Calculated properties

compound; space group; system; functional; remark; result; experiment
Co6Zr5Sc; Immm, No. 71; NSP calculation; GGA-PBEsol; -; "density of states within about 0.4 eV of the Fermi level 1.033 states/eV per atom; energy relative to the ferromagnetic start 2.92 meV per Co atom"; -
Tl2TeCl4Br2; I4/mmm, No. 139; -; r²SCAN; -; formation energy -0.9 eV per atom; -
V2MgO5; Cmcm, No. 63; under 9 GPa pressure; SevenNet-l3i5 (machine-learned potential); -; volume 12 Å³ per atom; -
InU; P4/mmm, No. 123; -; HSE06; doubtful: it relaxed to a cell whose proportions differ from the given one's by over 8%; magnetic moment 1.6 μB per atom; -
Cs2FeF5; P4/mmm; -; GGA-PBEsol; -; volume 21 Å³ per atom; -
SnAlCu10; P-62m, No. 189; -; GGA-PBEsol; -; "reflectance at 589 nm 72.42 %; extinction coefficient at 589 nm 3.589; refractive index at 193 nm 1.203; extinction coefficient at 193 nm 1.875"; -
rock-salt YN; -; ε_biax = -0.5% in the (111) plane; HSE06; -; "computed smallest direct gap 1.501 eV; energy relative to the unstrained cell 0.911 meV/atom; mean in-plane stress, positive in tension -2.023 GPa"; unstrained YN (Fm-3m): smallest direct gap = 1.45 eV (powder, optical absorption edge)
AgScS2O8; C2/m, No. 12; -; PBEsol+U; doubtful; hole mass (harmonic mean over directions) 2.562 m_e; -